First-principles data

Q: What does PET-OMat-S (machine-learned potential) give for monoclinic Pb2CrSbO6 (C2/m)?
A: The shear modulus (Hill average) is 75.49 GPa, the Young's modulus (Hill average) is 193.6 GPa, the Poisson's ratio (Hill average) is 0.282, the longitudinal speed of sound in a polycrystal is 5.344 km/s, the transverse speed of sound in a polycrystal is 2.945 km/s and the elastic Debye temperature is 415.0 K.

Task: estimate the LDA result for tetragonal Ge4S2SeTe (P4mm).
Answer: lowest optical phonon at the zone centre (negative if imaginary) -90.57 cm⁻¹

Q: What does vdW-DF2 give for orthorhombic intermetallic TaNb3Ni2 (Amm2) (-1.6% equibiaxial strain in (100))?
A: The calculated band gap is 0.00 eV.

Task: estimate the r²SCAN result for orthorhombic lithium thallium chloride (LiTlCl2) (Cmcm) (+1.5% equibiaxial strain in (010)) (remark: without LO-TO splitting).
Answer: top optical phonon 361 cm⁻¹

Q: What does PBEsol give for Al (Fm-3m) (+1.12% shear strain between [001] and [110])?
A: The electron-phonon coupling constant λ is 0.416 and the electrons' mean free path at 300 K is 22.53 nm.
In experiments on unstrained Al (Fm-3m), the electron–phonon coupling constant is 0.42 (inversion of superconducting tunnelling spectra).

Q: What does PET-MAD-S 1.6 (machine-learned potential) give for orthorhombic Hg3ZnS2Te2 (Pmm2)?
A: The volume is 28.7 Å³ per atom.

Task: estimate the LDA result for monoclinic InAlGa2TeSe3 (Cm).
Answer: energy of formation -0.48 eV per atom

Task: estimate the r2SCAN+SOC result for orthorhombic CsPSSe2 (Immm) (-1.6% strain applied along the [100] axis).
Answer: volume 33.7 Å³ per atom

Q: What does HSE06 give for orthorhombic Ca6SiGeO2 (Imm2)?
A: The volume is 20.9 Å³ per atom.

Task: estimate the HSE06 result for rhombohedral Cd3ZnS2Se2 (R3m).
Answer: lowest optical phonon at the zone centre (negative if imaginary) 31.29 cm⁻¹

Q: What does r²SCAN give for tetragonal barium iron rhodium phosphide (BaFeRhP2) (I-4m2) (-0.5% strain applied along the [001] axis)?
A: The density of states within about 0.2 eV of the Fermi level is 0.362 states/eV per atom.

Q: What does mTASK give for Na3ScP2O8 (C2/m)?
A: The calculated smallest direct gap is 5.981 eV.

Q: What does PBEsol give for orthorhombic gallium aluminum antimonide (GaAlSb2) (Pmn2_1)?
A: The hole mass (harmonic mean over directions) is 0.120 m_e, the shear modulus (Hill average) is 29.69 GPa, the Young's modulus (Hill average) is 75.01 GPa, the Poisson's ratio (Hill average) is 0.263 and the Vickers hardness (empirical estimate) is 4.483 GPa.
Measurements on Al0.5Ga0.5Sb (alloy, F-43m) find a Knoop hardness of 335 kgf/mm² (polycrystal).

Q: What does PBEsol give for CaMoN2 (P63/mmc)?
A: The elastic constant C44 is 168.5 GPa, the Poisson's ratio (Hill average) is 0.221, the longitudinal speed of sound in a polycrystal is 8.567 km/s, the transverse speed of sound in a polycrystal is 5.125 km/s and the elastic Debye temperature is 759.3 K.

Q: What does PBEsol give for tetragonal Cu3Si (tricopper silicide) (P4/mmm)?
A: The volume is 11.8 Å³ per atom.

Task: estimate the SevenNet-0 (machine-learned potential) result for rhombohedral cadmium mercury zinc selenide (CdHgZn2Se4) (R3m).
Answer: volume 26.9 Å³ per atom

Q: What does PET-OMat-S (machine-learned potential) give for monoclinic barium calcium tin telluride (Ba2CaSnTe4) (P2/m) (remark: without LO-TO splitting)?
A: The top optical phonon is 160 cm⁻¹.

Task: estimate the LDA result for trigonal indium zirconium fluoride (In2ZrF6) (P-3m1).
Answer: volume 16.2 Å³ per atom

Task: estimate the PBEsol result for monoclinic Rb2NaInICl3 (Pm).
Answer: static permittivity 10.5

Task: estimate the HSE06 result for TiAg5 (P4/mmm) (remark: doubtful: a missing or small moment may come from starting with too little spin, or none).
Answer: volume 17.5 Å³ per atom

Task: estimate the r²SCAN result for tetragonal silver gallium germanide (AgGaGe5) (P4/mmm).
Answer: energy of formation 0.44 eV per atom

Q: What does r2SCAN+D3(BJ) give for monoclinic Zr2PbGeS6Se2 (Cm) (+1% equibiaxial strain in (100))?
A: The calculated band gap is 0.76 eV.

Task: estimate the SevenNet-l3i5 (machine-learned potential) result for rhombohedral LiRuSb2O6 (R3) (remark: doubtful: it relaxed to a cell whose proportions differ from the given one's by over 8%; without LO-TO splitting).
Answer: top optical phonon 548 cm⁻¹

Task: estimate the r²SCAN result for rhombohedral BaBi2B2O7 (R32).
Answer: lowest optical phonon at the zone centre (negative if imaginary) -41.56 cm⁻¹, mean electronic relative permittivity 4.036, long-wavelength refractive index (mean over directions) 2.009 and birefringence (extraordinary less ordinary index) -0.258

Task: estimate the vdW-DF2 result for monoclinic Pb4GeSn3 (Cm).
Answer: density of states within about 0.2 eV of the Fermi level 0.315 states/eV per atom

Task: estimate the r²SCAN result for TiSiO4 (I41/a) (remark: without LO-TO splitting).
Answer: top optical phonon 911 cm⁻¹

Task: estimate the PBEsol result for zinc-blende ZnSe (F-43m) (+0.75% strain applied along the [110] axis).
Answer: energy relative to the unstrained cell 0.306 meV/atom and uniaxial stress, positive in tension 0.585 GPa

Task: estimate the MACE-MPA-0 (machine-learned potential) result for orthorhombic intermetallic Ru2RhNiAl4 (Pmm2).
Answer: energy of formation -0.80 eV per atom

Task: estimate the HSE06 result for cubic intermetallic MgRhPtAl (F-43m) (remark: doubtful: it includes the strain energy of another functional's geometry).
Answer: energy of formation -1.10 eV per atom

Q: What does CHGNet 0.3.0 (machine-learned potential) give for hcp nickel (sheared by +1.5% between the [1-100] and [11-20] axes)?
A: The energy relative to the unstrained cell is 0.576 meV/atom and the shear stress is 1.195 GPa.

Q: What does PET-MAD-S 1.6+D3(BJ) (machine-learned potential) give for orthorhombic indium gallium phosphide (InGa4P5) (Imm2)?
A: The transverse speed of sound in a polycrystal is 3.240 km/s and the elastic Debye temperature is 388.9 K.

Q: What does HSE06 give for orthorhombic intermetallic Au4CuGa (Cmmm)?
A: The calculated band gap is 0.00 eV.